Computed values

Q: What does GGA-PBEsol give for GaInLu$_2$O$_6$ (P$\bar{3}$m1, trigonal) (on the lattice of Sc2InGaO6) (remark: without LO-TO splitting)?
A: The top optical phonon is 787 cm-1.

Task: estimate the r²SCAN+D3(BJ) result for B4N3P (P-6m2) (remark: doubtful: the gap is so narrow that the bands may be inverted).
Answer: mean electron mass 0.04 m_e

Q: What does GGA-PBE give for GaN$_2$Sc (R$\bar{3}$m, rhombohedral)?
A: The lowest optical phonon at the zone centre (negative if imaginary) is 125.4 cm⁻¹ and the mean electronic relative permittivity is 9.075.

Task: estimate the PBE+D3(BJ) result for GaInSeTe (P$\bar{6}$m2, hexagonal) (+3.6% uniaxial strain along [11-20], other dimensions held).
Answer: lowest optical phonon at the zone centre (negative if imaginary) 15.09 cm⁻¹

Task: estimate the GFN1-xTB (tight binding) result for r-BN.
Answer: volume 9.2 Å³/atom
Experiment gives BN (F-43m) a volume of 5.91 Å³/atom (diffraction).

Q: What does GGA-PBE give for La$_3$Ni$_3$P$_7$ (Amm2, orthorhombic)?
A: The net moment is 0.00 μB/atom.

Task: estimate the GGA-PBE result for GeN$_2$Ti (R$\bar{3}$m, rhombohedral) (on the lattice of SnTiN2) (remark: doubtful).
Answer: density of states within about 0.2 eV of the Fermi level 0.104 states/eV per atom

Q: What does GGA-PBEsol give for LiY2Pt (Fm-3m)?
A: The volume is 21.0 Å³/atom.

Q: What does MACE-MPA-0 (machine-learned potential) give for HfO$_4$Zr (R$\bar{3}$m, rhombohedral) (at 6 GPa)?
A: The volume is 10.9 Å³/atom.

Task: estimate the LDA result for zinc-blende CSi.
Answer: energy of formation -0.28 eV/atom
In the lab, CSi (F-43m) shows a formation enthalpy of -65 kJ/mol (cubic).

Task: estimate the LDA result for Ba$_2$FeO$_6$V (P4/mmm, tetragonal).
Answer: volume 11.7 Å³/atom

Q: What does GGA-PBEsol give for MgSn2O4 (C2/m) (remark: doubtful: it includes the strain energy of another functional's geometry)?
A: The energy relative to the Imma structure is 50.48 meV/atom.

Task: estimate the GGA-PBEsol result for W2MoCrC4 (Pmm2).
Answer: lattice constant a 2.861 Å, lattice constant b 5.550 Å, lattice constant c 4.930 Å, density 11.96 g/cm³, mean distance to the nearest neighbour 2.129 Å and shortest distance from Cr to its first shell of neighbours 2.109 Å

Task: estimate the GGA-PBEsol result for MgZn2O3 (P3m1) (-1.2% biaxial strain in the (0001) plane).
Answer: strain normal to the (0001) plane 1.253 %

Task: estimate the r²SCAN+rVV10 result for Ga$_2$Ge$_2$Te$_5$ (P$\bar{3}$m1, trigonal) (+3% biaxial strain in the (0001) plane) (remark: doubtful).
Answer: density of states within about 0.2 eV of the Fermi level 0.323 states/eV per atom and energy relative to the unstrained cell 13.52 meV/atom

Q: What does GGA-PBEsol give for TiPt2NiSi4 (Pm) (+2.4% biaxial strain in the (010) plane, other dimensions held)?
A: The density of states within about 0.2 eV of the Fermi level is 0.615 states/eV per atom, the energy relative to the unstrained cell is 18.65 meV/atom and the mean in-plane stress, positive in tension is 8.025 GPa.